Computed values

MgCu2-type lanthanum dialuminide
functional: DFT (PBEsol)
V/N: 21.8 A^3/atom

ZnCoS2 (I-42d)
functional: r2SCAN meta-GGA
V/N: 18.8 A^3/atom

SrThSnTe4 (I2_12_12_1)
functional: r2SCAN+rVV10
V/N: 32.7 A^3/atom

Li4CoO4 (Cmcm)
functional: r2SCAN+U
V/N: 9.6 A^3/atom

CrTiO4 (I41md)
functional: r2SCAN meta-GGA
V/N: 9.9 A^3/atom

KMg2(CO3)2(HCO3)·2H2O (P1)
functional: PBE0
V/N: 9.7 A^3/atom

Mg2In5Ga (P4/mmm)
functional: DFT (PBE)
V/N: 24.3 A^3/atom

Ni6Fe2O9 (P-31m)
functional: r2SCAN+U
V/N: 9.7 A^3/atom

tantalum nitride (P6/mmm)
functional: r2SCAN meta-GGA
V/N: 11.5 A^3/atom
expt.: volume 11.28 Å³/atom (diffraction)

Rh8Zn (I4/mmm)
functional: r2SCAN meta-GGA
V/N: 13.8 A^3/atom

Li4Fe6O11 (P2_1)
functional: r2SCAN meta-GGA
V/N: 11.7 A^3/atom

CoMnSe2 (R3m)
functional: r2SCAN+rVV10
V/N: 22.6 A^3/atom

La2InS4Cl (Pbam)
functional: r2SCAN+rVV10
V/N: 22.4 A^3/atom

TlBa2SbO6 (I4/m)
functional: r2SCAN meta-GGA
V/N: 14.9 A^3/atom

NaOsO3 (P-1)
functional: r2SCAN meta-GGA
V/N: 12.0 A^3/atom

Hf3GeO8 (P2)
functional: DFT (PBE)
V/N: 11.7 A^3/atom